Task: estimate the MACE-MPA-0 (machine-learned potential) result for TiSnTe (P3m1).
Answer: volume 23.9 Å³/atom

Task: estimate the SevenNet-0 (machine-learned potential) result for ScCu$_{2}$InO$_{4}$ (P2/m) (-1.5% strain applied along the [100] axis).
Answer: volume 13.6 Å³/atom

Measurements on MgSiO3 (Pbca) find a volume of 10.41 Å³/atom (diffraction).
Task: estimate the MACE-MPA-0 (machine-learned potential) result for LiNbO3-type MgSiO$_{3}$.
Answer: volume 8.7 Å³/atom

Task: estimate the MACE-MPA-0 (machine-learned potential) result for MgHg$_{2}$Zn$_{2}$O$_{5}$ (C2/m).
Answer: volume 12.2 Å³/atom

Q: What does SevenNet-0+D3(BJ) (machine-learned potential) give for Co$_{3}$Zn$_{2}$O$_{8}$ (P6$_{3}$mc) (-0.5% isotropic strain within the (0001) plane)?
A: The volume is 9.8 Å³/atom.

Task: estimate the PBEsol result for CoCu2 (I4/mmm) (+2% biaxial strain in the (110) plane).
Answer: volume 11.2 Å³/atom

Q: What does r2SCAN give for ZrCuSiAs (P4/nmm) (-2% isotropic strain within the (001) plane)?
A: The volume is 15.8 Å³/atom.

Measurements on LaS (Fm-3m) find a volume of 24.24 Å³/atom (diffraction).
Q: What does PBE+D3(BJ) give for NaCl-type LaS?
A: The volume is 24.6 Å³/atom.

Task: estimate the GFN1-xTB (tight binding) result for Bi3SbTe6 (R3m).
Answer: volume 30.3 Å³/atom

Task: estimate the rev-vdW-DF2 result for PtSeS (P3m1).
Answer: volume 19.4 Å³/atom

When ZnCu (Pm-3m) is measured, the volume is 12.77 Å³/atom (diffraction).
Task: estimate the PET-OMat-S (machine-learned potential) result for β′-ZnCu.
Answer: volume 13.0 Å³/atom

Q: What does PBE give for YSc$_{2}$Al$_{2}$As$_{5}$ (R3m)?
A: The volume is 20.7 Å³/atom.

Q: What does PBEsol give for Cd$_{2}$HgTe$_{3}$ (I-4m2) (-2.4% isotropic strain within the (001) plane)?
A: The volume is 33.8 Å³/atom.

In experiments on Sb2O3 (Fd-3m) at ambient pressure, the volume is 17.17 Å³/atom (diffraction).
Task: estimate the PBE result for Sb$_{2}$O$_{3}$ (P-3m1) (under an applied pressure of 3 GPa).
Answer: volume 14.1 Å³/atom

Q: What does PBE+D3(BJ) give for CdAsTe3 (C2/m)?
A: The volume is 30.7 Å³/atom.

Measurements on NiCO3 (R-3c) find a volume of 8.98 Å³/atom (diffraction).
Q: What does PBE give for NiCO$_{3}$ (R-3c)?
A: The volume is 9.2 Å³/atom.

Q: What does SevenNet-0 (machine-learned potential) give for HfSi$_{2}$C$_{3}$ (P3m1)?
A: The volume is 12.1 Å³/atom.

Task: estimate the LDA result for CdI2-type CoBr$_{2}$.
Answer: volume 20.6 Å³/atom

Q: What does SevenNet-l3i5 (machine-learned potential) give for NaYPd10 (P6/mmm)?
A: The volume is 18.4 Å³/atom.

Task: estimate the MACE-MPA-0 (machine-learned potential) result for LaGdO3 (P3m1).
Answer: volume 15.5 Å³/atom

Q: What does PET-OMat-S+D3(BJ) (machine-learned potential) give for CsNaPb$_{2}$Br$_{6}$ (P4/mmm)?
A: The volume is 42.4 Å³/atom.

Q: What does CHGNet 0.3.0 (machine-learned potential) give for Ti$_{5}$VO$_{10}$ (Amm2) (+2% isotropic strain within the (001) plane)?
A: The volume is 12.0 Å³/atom.

Q: What does PBEsol give for K4AgAuSbP (Cm)?
A: The volume is 30.2 Å³/atom.

Q: What does PBEsol give for CoNi2Cu3Sn2 (Pm) (+3% uniaxial strain along [100])?
A: The volume is 13.1 Å³/atom.